First-principles data

orthorhombic La2OS2 (space group No. 62) / DFT (PBEsol) / calculated band gap: 1.98 eV
anti-NiAs-type NbN / r2SCAN meta-GGA / formation energy from the elements: -1.18 eV/atom [expt.: NbN (phase not stated): formation enthalpy = -246.7 kJ/mol (298 K)]
cubic KNaSbNbO6 (space group No. 216) / SevenNet-0 (machine-learned potential) / θD from elastic constants: 643.7 K
cubic NaTh3 (space group No. 221) / r2SCAN meta-GGA / unit cell dimension a: 5.024 Å
ZrNiGe2 (space group Pmn21), (100) surface, 7.8 Å film / RPBE (remark: doubtful: it includes the strain energy of another functional's geometry) / surface formation energy: 0.91 J m⁻²
cubic Li2ZnGe (space group No. 216) / DFT (PBEsol) / unit cell dimension a: 6.097 Å [expt.: a = 6.114 Å (diffraction)]
tetragonal Nb4PBr (space group No. 99), (110)-oriented surface, 7.1 Å slab / DFT (PBE) / vacuum work function: 4.30 eV
E-phase TiNiSi, (100)-oriented surface, 9.2 Å slab / DFT (PBEsol) / vacuum work function: 4.57 eV
monoclinic NaScZn4N4 (space group No. 10), neutral zinc vacancy (V_{Zn}) (4-fold site), 30-site supercell / HSEsol (remark: doubtful: the moment doesn't fit the electron count, so bands are partly filled on this k-mesh) / calculated maximum bandgap in the neighbourhood of the Fermi energy: 1.060 eV / calculated energy separation between the highest filled and lowest empty states: 0.000 eV / M_tot per cell: 1.252 Bohr magnetons / maximum spin magnetic moment on a single atom: 0.458 Bohr magnetons
monoclinic ordered Sn1.5Ge1.5N4 (space group No. 6) / DFT (PBEsol) (remark: doubtful) / formation energy from the elements: 0.09 eV/atom
orthorhombic MoGeO4 (space group No. 65), (010)-oriented surface, 10.1 Å slab / DFT (PBE) (remark: not the ground state; doubtful) / average DOS within approximately ±0.2 eV of the Fermi level: 0.345 states/eV per atom / electron spin polarization in an energy window around EF: 58.09 %
1T-HfSe2 (space group P-3m1), sheet, 4 layers / r²SCAN+rVV10 / ionisation energy: 5.78 eV
hexagonal LiPt (space group No. 187), (11-20)-oriented surface, 6.9 Å slab / DFT (PBE) / vacuum work function: 3.65 eV
trigonal Hf2ZrC3 (space group No. 164), neutral hafnium vacancy (V_{Hf}), 24-site supercell / DFT (PBEsol) / average outward relaxation of the first-neighbor shell around the defect: 0.093 Å / maximum host-atom displacement Δr_max: 0.096 Å
Nb, thin (001)-oriented layer, ~10 Å thick / DFT (PBEsol) / unit cell dimension a: 3.271 Å / mean nearest-neighbour distance: 2.761 Å / distance between the outermost atomic planes: 7.861 Å
monoclinic W3Mo4 (space group No. 12) / EAM (force field) / incompressibility: 294 GPa
rhombohedral InAlNSb (space group No. 160), selenium-for-nitrogen substitution (Se_{N}), Se doping level: 25% / DFT-LDA / unit cell dimension a: 4.056 Å / c: 19.21 Å / average nearest-neighbor distance at the doped site: 2.374 Å / change in average atomic volume: 10.41 %
hexagonal MoVTe4 (space group No. 187), antimony-for-tellurium substitution (Sb_{Te}) (next to 3 Mo), Sb doping level: 6.25% / rev-vdW-DF2 / unit cell dimension a: 3.570 Å / c: 13.51 Å / ⟨dNN⟩ (dopant site, 3-fold coordination): 2.761 Å / change in average atomic volume: -1.345 %
tetragonal MgPbO2 (space group No. 99) / DFT (PBE) (remark: doubtful: it includes the strain energy of another functional's geometry) / formation energy from the elements: -1.61 eV/atom
trigonal HfZrNbN3 (space group No. 156), (11-20)-oriented surface, 9.6 Å slab / r2SCAN meta-GGA (remark: doubtful: it includes the strain energy of another functional's geometry) / surface formation energy: 2.53 J m⁻²
tetragonal ordered Ge0.125Si0.875 (space group No. 115), boron-for-silicon substitution (B_{Si}) (site 4 of 4), 1-in-28 doping, with -3% equibiaxial strain parallel to (001) / DFT (PBE) / unit cell dimension a: 3.780 Å / c: 11.07 Å / ⟨dNN⟩ (dopant site, 4-fold coordination): 2.071 Å / change in average atomic volume: -1.281 %
SrH2, (001) film, about 14 Å thick, with Br for the outermost H / DFT (PBE) / conduction band minimum below the vacuum level: 2.63 eV
tetragonal MnCoB2 (space group No. 119), neutral boron vacancy (V_{B}) (site 2 of 2), relative to the pure elements, supercell of 32 atoms / DFT (PBEsol) / ΔEf: 2.03 eV
monoclinic RuCo5 (space group No. 10), (001)-oriented surface, 18.6 Å slab / r2SCAN meta-GGA (remark: doubtful: it includes the strain energy of another functional's geometry) / surface formation energy: 2.49 J m⁻²